Computed values

crystal	space group	system	theory	remark	result	measured
SnPbK2O3	R3m, No. 160	-	DFT-HSE06	-	theoretical min. direct gap 2.03 eV	-
Zr4H15	I-43d, No. 220	-	DFT-r2SCAN	-	net magnetic moment μ 0.00 μ_B/atom	-
Li7Zn5Ge3	P-43m	-	DFT-r2SCAN	-	atomic volume 14.8 Å^3/atom	-
BeB	P2_13, No. 198	-	DFT-r2SCAN	-	net magnetic moment μ 0.00 μ_B/atom	-
HfCdBi2O6	R3, No. 146	-	r2SCAN with spin-orbit coupling	-	r2SCAN spin splitting at the valence band maximum 15 meV; CBM spin splitting (r2SCAN) 280 meV; Rashba parameter at the conduction band minimum (r2SCAN) 1.06 eV Å; r²SCAN single-axis weight of the spin polarisation at the bottom of the conduction band 94 %; overall proportion of CBM spin polarization along one axis from r2SCAN 85 %	-
Mg2CaAsN	P4/mmm, No. 123	-	DFT-r2SCAN	-	E_form -1.00 eV per atom	-
K2SiH2F4	Imm2, No. 44	-	r2SCAN, static, by perturbation theory	-	powder-averaged static SHG coefficient 0.69 pm/V; maximum co-polarised NLO coefficient d in the static limit 0.97 pm/V	-
Cs2S2O7	C2	-	DFT-r2SCAN	-	E_form -1.79 eV per atom	-
AlReSi	P4/nmm, No. 129	-	evGW0	-	theoretical E_gap 0.64 eV	-
InTlSe2	R-3m, No. 166	temperature: 600, carriers: electrons, doping: 19	strained cells' stresses (r2SCAN+rVV10)	-	AMSET input longitudinal modulus 80 GPa	-
Ta7O15	I-4m2, No. 119	-	r2SCAN+rVV10	-	lowest principal plasma energy 0.20 eV; planar-surface αs 50 %; −ε1/ε2 at 633 nm 0.00; 633 nm reflectivity 55 %; light transmittance τv of a layer of thickness 10 nm under daylight illumination 86 %; polarization contrast in reflectance at 633 nm 50 points	-
InAu2TlS4	P2/m, No. 10	-	DFT-r2SCAN	-	crystallographic density Dx 7.02 g/cm^3; formation energy ΔEcp relative to the most competing phases 87 meV atom⁻¹	-
Mg2BaS3	Cc, No. 9	-	DFT-r2SCAN	-	E_form -1.83 eV per atom	-
Ga2In2Ba	I4/mmm, No. 139	-	linear response in PBEsol	-	electron-phonon interaction constant λ 0.25	-
Nb2NaKO6	R3, No. 146	-	r2SCAN+rVV10	-	hydrostatic piezoelectric coefficient dh 17.6 pC/N; algebraically smallest principal piezoelectric strain constant under a polar-axis field 2.4 pC/N; maximum shear piezoelectric coefficient 326.7 pC/N; maximum thickness-shear mode (TSM) coupling k² 79.7 %	-
CaPtGe	Pnma	-	DFT-PBEsol	-	atomic volume 19.2 Å^3/atom	volume 19.59 Å³/atom (diffraction)
AlCoZr	P-62m, No. 189	-	DFT-r2SCAN	-	square root of the Fermi-surface average of v_F² 2.48 10⁵ m/s	-
PbPdHo	P-62m, No. 189	-	DFT-r2SCAN	4f moments left out	net magnetic moment μ 0.00 μ_B/atom	-
GaRuY5	P-1, No. 2	-	DFT-r2SCAN	-	square root of the Fermi-surface average of v_F² 1.73 10⁵ m/s	-
Ba2Mo3Sb3	P-6m2	-	r2SCAN+rVV10	-	E_form -0.60 eV per atom	-
Zr2Si2AsTe	P4mm	-	r2SCAN+rVV10	-	E_form -0.87 eV per atom	-
Sr2PdAg3	Cm	-	DFT-r2SCAN	-	E_form -0.36 eV per atom	-
Cd2Sr	P6_3/mmc, No. 194	-	PBEsol with the coupling to phonons	-	linear specific heat coefficient 5.77 mJ/(mol K²)	-
VNbS6	P-1, No. 2	-	DFT-HSE06	-	theoretical E_gap 1.19 eV	-
Ga2ZnSiP4	I-42m, No. 121	-	HSE06 with spin-orbit coupling	-	theoretical E_gap 2.12 eV	-
CrSeI	F-43m, No. 216	-	DFT-HSE06	-	theoretical min. direct gap 1.83 eV	-
WDyN2	P6_3/mmc, No. 194	-	DFT-r2SCAN	-	atomic volume 11.6 Å^3/atom	-
nepheline (NaAlSiO4)	P63	-	DFT-r2SCAN	-	high-frequency dielectric constant ε∞ 2.45	-
BaNdO4B	Amm2, No. 38	-	DFT-r2SCAN	-	maximum longitudinal piezoelectric stress coefficient 1.09 C/m²; maximum longitudinal piezoelectric strain coefficient 11.8 pC/N; maximum longitudinal piezoelectric voltage coefficient 55.4 mV m/N; maximum shear piezoelectric coefficient 19.7 pC/N; hydrostatic piezoelectric coefficient dh 0.1 pC/N; maximum thickness-mode coupling k_t² for longitudinal bulk acoustic waves 3.7 %	-
Al2Cu4Pd	C2/m, No. 12	-	r2SCAN, for the best-conducting or the mean polarisation	above a zero of ε1 at 2.58 eV that is too damped to count	lowest plasmon energy for the most conductive or the average polarisation 17.76 eV	-
Hg2WO4	C2/c	-	r2SCAN+rVV10	-	maximum eigenvalue of the hole effective-mass tensor 4.19 m_0; vertical energy spacing from the valence band edge to the next band below 0.90 eV; smallest vertical gap to the next band up among states near the conduction band edge 0.39 eV; smallest energy separation to the next band among states near the valence band maximum 0.70 eV; absolute CBM offset between spin channels 0.00 eV; energy separation between the VBM and the opposite-spin valence band edge 0.00 eV	-
ZnCu2SiSe4	I-4, No. 82	temperature: 300	DFT-r2SCAN	-	highest principal lattice thermal conductivity (LTC) at 300 K from an r2SCAN phonon BTE calculation 5.07 W m-1 K-1; mean κ_lat at 300 K with no phonon–isotope scattering (r2SCAN phonon BTE) 5.05 W m-1 K-1; Γ_4ph/Γ_total of heat-carrying phonons at 300 K (r2SCAN, BTE) 12 %; Λ50 at 300 K (phonon BTE, r2SCAN) 147.8 nm	-